Within r2SCAN, Co4GeTi [No. 187] (remark: doubtful: it includes the strain energy of another functional's geometry) is found to have a ΔEf of 0.02 eV atom⁻¹.
VCl2 [C2/m] (-3% biaxial strain in the (001) plane, other dimensions held) was studied in PBE+D3(BJ), where its max. atomic spin moment ms equals 2.411 Bohr magnetons, its energy difference ΔE with respect to the unstrained lattice equals 11.48 meV/atom and its mean in-plane stress σ∥ (positive = tensile) equals -2.953 GPa.
Within revPBE, LiCr2InF8 [No. 97] (opposite spins on successive (101) layers) is found to have a magnetization M of 0.00 μB per atom.
Within PBE, AlSbO4 [P3121] (-3% biaxial strain in the (0001) plane) is found to have an energy difference ΔE with respect to the unstrained lattice of 4.424 meV/atom and a mean in-plane stress σ∥ (positive = tensile) of -1.389 GPa.
As measured, unstrained ZrTiO4 (alloy, Pbcn) has a band gap of 3.65 eV (diffuse reflectance at room temperature). zirconium titanate (ZrTiO4) [No. 65] (+1% biaxial strain parallel to (001)) was studied in r2SCAN, where its computed band-gap energy equals 2.51 eV.
Within WC, LaNiO3 [No. 221] is found to have a density of electronic states g(E) within roughly 0.2 eV on either side of the Fermi level of 0.299 states/eV per atom.
Nd3Co2Si3 [No. 63] was studied in PBE, where its unit-cell edge length a equals 4.141 angstrom, its lattice parameter b equals 11.04 angstrom and its length of lattice vector c equals 14.01 angstrom.
TaNbN2 [Imm2] was studied in PET-MAD-S 1.6 (machine-learned potential), where its G_VRH equals 226.2 GPa, its Young's modulus E in the Hill approximation equals 539.6 GPa, its Hill-averaged Poisson ratio equals 0.193, its aggregate compressional wave velocity VP equals 7.173 km/s, its polycrystalline transverse sound velocity equals 4.426 km/s and its elastic-constant Debye temperature TD equals 656.6 K.
LaCuCr3O8 [No. 156] was studied in r2SCAN, where its magnetization M equals 0.46 μB per atom.
Within PET-OMat-S (machine-learned potential), CoPtAl2 [No. 123] (remark: without LO-TO splitting) is found to have a highest optical phonon frequency at Γ of 406 1/cm.
Within r2SCAN, BaV3Mn4O12 [No. 1] is found to have a max. atomic spin moment ms of 4.420 Bohr magnetons.
HZO (HfZrO4) [No. 115] (-2.25% biaxial strain parallel to (001)) was studied in PBE, where its unit-cell edge length a equals 3.524 angstrom, its length of lattice vector c equals 5.313 angstrom, its ρ equals 8.396 g/cc, its average nearest-neighbor distance ⟨dNN⟩ equals 2.049 angstrom, its minimum first-shell coordination distance d_min of O equals 2.043 angstrom and its longest center-to-vertex distance in the O coordination polyhedron equals 2.054 angstrom.
A nanosheet of WMoSeS2Te (uniaxially strained by -0.8% along a shortest lattice vector) was studied in PET-OMat-S (machine-learned potential), where its energy difference ΔE with respect to the unstrained lattice equals 0.647 meV/atom and its uniaxial stress as force per unit width (positive for tension) equals -0.833 N/m.
ZrSeTe [R3m] (on the lattice of MoSeTe) was studied in PBE+D3(BJ), where its density of electronic states g(E) within roughly 0.2 eV on either side of the Fermi level equals 0.841 states/eV per atom and its mean Fermi velocity ⟨vF⟩ equals 3.256 10⁵ m/s.
Mg3Pd3As4 [P-43m] (+1.6% uniaxial strain along [111]) was studied in LDA, where its density of electronic states g(E) within roughly 0.2 eV on either side of the Fermi level equals 0.538 states/eV per atom.
When Cs2MnS2 (Ibam) is measured, a = 7.589, b = 13.781, c = 6.414 Å (diffraction, on the paper's own axes). Within PBEsol, Cs2MnS2 [Ibam] is found to have a unit-cell edge length a of 7.224 angstrom, a lattice parameter b of 13.73 angstrom, a length of lattice vector c of 6.390 angstrom, a ρ of 4.033 g/cc, an average nearest-neighbor distance ⟨dNN⟩ of 2.841 angstrom and a minimum first-shell coordination distance d_min of Cs of 3.483 angstrom.
Within PBE, Ba2ZrSi2O8 [No. 100] is found to have a cell volume per atom of 15.8 Å^3/atom.
Within r2SCAN, Co3Bi4O6F6 [No. 1] is found to have a max. atomic spin moment ms of 2.720 Bohr magnetons.
GaAlO3 [R-3] was studied in SevenNet-l3i5 (machine-learned potential), where its cell volume per atom equals 9.4 Å^3/atom.
Within PBEsol, a nanosheet of GeSc2Te4 (uniaxially strained by +0.8% along a shortest lattice vector) is found to have an average nearest-neighbor distance ⟨dNN⟩ of 2.861 angstrom, a geometric thickness (center to center of the outermost atoms) of 10.25 angstrom, a minimum first-shell coordination distance d_min of Te of 2.810 angstrom, a longest center-to-vertex distance in the Te coordination polyhedron of 3.040 angstrom and an in-plane transverse strain of -0.177 %.
A nanosheet of Al4TeSe2S (both in-plane lattice constants changed by +6%) was studied in LDA (remark: doubtful), where its IP equals 5.77 eV.
Ca2Zn3Se2Te3 [No. 160] was studied in PBE, where its hole effective mass (harmonic mean over directions) equals 0.381 m₀.
Within LDA, GeBr4 [P-43m] (+1.5% biaxial strain in the (001) plane) is found to have an energy difference ΔE with respect to the unstrained lattice of 0.594 meV/atom and a mean in-plane stress σ∥ (positive = tensile) of 0.196 GPa.
TiGeSiO6 [No. 3] (uniaxial strain ε = -3% along [010]) was studied in PET-OMAD-S (machine-learned potential), where its cell volume per atom equals 16.6 Å^3/atom.
Within PBE, MgZnO2 [P3m1] (-2.25% uniaxial strain along [11-20], other dimensions held) is found to have a conduction-band effective mass of 0.28 m₀.
Within PBEsol, TiVCN [R3m] (on the lattice of TiNbCN) is found to have a computed band-gap energy of 0.00 eV.
GeZr2O6 [P-3m1] was studied in MACE-MPA-0 (machine-learned potential), where its K0 equals 218 GPa.
Ti2MoIr [No. 225] (lattice fixed to that of Ti2MoAl) was studied in PBEsol, where its computed band-gap energy equals 0.00 eV.
Within PET-OMat-S (machine-learned potential), BaGaGeH [P3m1] (+1.5% biaxial strain in the (11-20) plane) is found to have an energy difference ΔE with respect to the unstrained lattice of 2.806 meV/atom and a mean in-plane stress σ∥ (positive = tensile) of 1.325 GPa.
nickel phosphorus trisulfide (NiPS3) [No. 12] (-0.5% biaxial strain parallel to (001)) was studied in r2SCAN+rVV10, where its magnetization M equals 0.00 μB per atom.
Experiment gives unstrained TiO2 (rutile, P42/mnm) a highest zone-centre phonon of 826 cm⁻¹ (Raman-active B2g mode). rutile TiO2 [P42/mnm] (+2% uniaxial strain along [100], other dimensions held) was studied in PBEsol (remark: without LO-TO splitting), where its highest optical phonon frequency at Γ equals 769 1/cm.
Cd3ZnSe4 [No. 156] (+4.5% [11-20] uniaxial strain, lateral dimensions fixed) was studied in PW91, where its computed lowest direct bandgap equals 0.558 eV.